First-principles data

## YScAl₂N₄ (Cmmm, no. 65), at a pressure of 16 GPa
GGA-PBE results
atomic volume: 10.4 Å^3/atom

## HfSi₃C₄ (P3m1, no. 156)
GGA-PBEsol results
atomic volume: 11.7 Å^3/atom

## Co₃Au₃Sn₂ (R3̄m, no. 166)
r²SCAN results
atomic volume: 16.9 Å^3/atom

## MnS (manganese(II) sulfide) (R3̄m, no. 166), (0001)-plane biaxial strain: +1.6%
SevenNet-0 (machine-learned potential) results
atomic volume: 17.2 Å^3/atom
measured: unstrained MnS (F-43m): volume 21.95 Å³/atom (diffraction)